1. zinc blende Al0.83Sc0.17N with Lu on 4.17% of the cation sites, stress-free, one quasi-random Al38Sc8Lu2N48 cell: PBEsol (remark: not checked against measurements) unit-cell parameter a 4.484 Å
2. ZrO₂ (polar orthorhombic, No. 29) doped with Al and W on 6.25% and 3.12% of the cation sites respectively, stress-free, one quasi-random Zr29Al2WO64 cell: r²SCAN (remark: not checked against measurements) unit-cell parameter a 5.320 Å, lattice constant b 5.041 Å, cell parameter c 5.081 Å
3. rutile-structured TiO₂, (110) film strained 25% of the way to the lattice of IrO2, space group P42/mnm, the ideal rutile cell's axes a ≤ b: LDA (remark: not checked against measurements) cell parameter a 4.523 Å, lattice parameter b 4.523 Å, unit-cell edge length c 2.974 Å, formula-unit volume 30.42 Å^3
4. erbium-doped ZrO₂ in the polar Pca2_1 phase, Er on 6.25% of cation sites with compensating V_O on 1.56% of O sites, (111) film at 0% biaxial strain, one quasi-random Zr30Er2O63 cell: PBEsol (remark: not checked against measurements) unit-cell parameter a 5.260 Å, lattice constant b 5.065 Å, cell parameter c 5.104 Å
5. face-centered tetragonal In: r²SCAN a-axis lattice constant 3.2317 Å, cell parameter along the c axis 5.0327 Å [observed: a = 3.25, c = 4.95 Å (tetragonal)]
6. ZrO₂ (polar orthorhombic, No. 29) doped with Lu and Ta on 12.5% and 12.5% of the cation sites respectively, stress-free, one quasi-random Zr24Lu4Ta4O64 cell: PBEsol (remark: not checked against measurements) unit-cell parameter a 5.255 Å, lattice constant b 5.049 Å, cell parameter c 5.075 Å
7. wurtzite Al0.67Sc0.33N with La on 8.33% of the cation sites, (0001) film at -2% biaxial strain, one quasi-random Al28Sc16La4N48 cell: LDA (remark: not checked against measurements) unit-cell parameter a 3.242 Å, cell parameter c 5.143 Å
8. polar orthorhombic (Pca21) Hf0.5Zr0.5O2 with Ga on 6.25% of the cation sites and compensating vacancies on 1.56% of the O sites, (001) film at +1% biaxial strain, one quasi-random Hf15Zr15Ga2O63 cell: r2SCAN+rVV10 (remark: not checked against measurements) unit-cell parameter a 5.296 Å, lattice constant b 5.077 Å, cell parameter c 5.031 Å
9. NaCl-type GaN with Gd substituting 8.33% of the cations, stress-free, one quasi-random Ga44Gd4N48 cell: PBEsol (remark: not checked against measurements) unit-cell parameter a 4.306 Å
10. Sc-doped layered hexagonal GaN (33.3% of cation sites, layers held flat), clamped to the wurtzite phase's (0001) plane at -3% biaxial strain, one quasi-random Ga32Sc16N48 cell: r2SCAN+rVV10 (remark: not checked against measurements) unit-cell parameter a 3.200 Å, cell parameter c 5.607 Å
11. Nb₄B₃C₂ [Cmcm], axes c < a < b: r²SCAN a-axis lattice constant 3.241 Å, lattice parameter b 37.619 Å, cell parameter along the c axis 3.141 Å [observed: a = 3.229, b = 37.544, c = 3.133 Å (diffraction, on the paper's own axes)]
12. wurtzite AlN with Li on 12.5% of the cation sites and P on 12.5% of the cation sites, stress-free, one quasi-random Al36Li6P6N48 cell: LDA (remark: not checked against measurements) unit-cell parameter a 3.077 Å, cell parameter c 4.904 Å
13. wurtzite ZnO with Li on 8.33% of the cation sites and Al on 8.33% of the cation sites, stress-free, one quasi-random Zn40Li4Al4O48 cell: r2SCAN+rVV10 (remark: not checked against measurements) unit-cell parameter a 3.206 Å, cell parameter c 5.143 Å
14. ferroelectric Pca21-phase HfO₂ with uncompensated V_O (4.69% of O sites), stress-free, Hf32O61 cell: HSE06 (remark: not checked against measurements) unit-cell parameter a 5.243 Å, lattice constant b 5.030 Å, cell parameter c 5.036 Å
15. neodymium-doped Hf₀.₅Zr₀.₅O₂ in the polar Pca2_1 phase, Nd on 18.8% of cation sites with compensating V_O on 4.69% of O sites, stress-free, one quasi-random Hf13Zr13Nd6O61 cell: r²SCAN (remark: not checked against measurements; the polar phase is strongly distorted) unit-cell parameter a 5.274 Å, lattice constant b 5.162 Å, cell parameter c 5.190 Å
16. SnTi₂C MAX phase [P6₃/mmc]: r²SCAN a-axis lattice constant 3.1647 Å, cell parameter along the c axis 13.7292 Å [observed: a = 3.16, c = 13.68 Å]